DFT results

tetragonal CsPb$_{2}$Cl$_{5}$ by r2SCAN+rVV10 => volume 30 Å³/atom; vs expt.: volume = 30.19 Å³/atom (223 K, diffraction)
Sc5GeS5 [C2/m] by DFT-r2SCAN => volume 20 Å³/atom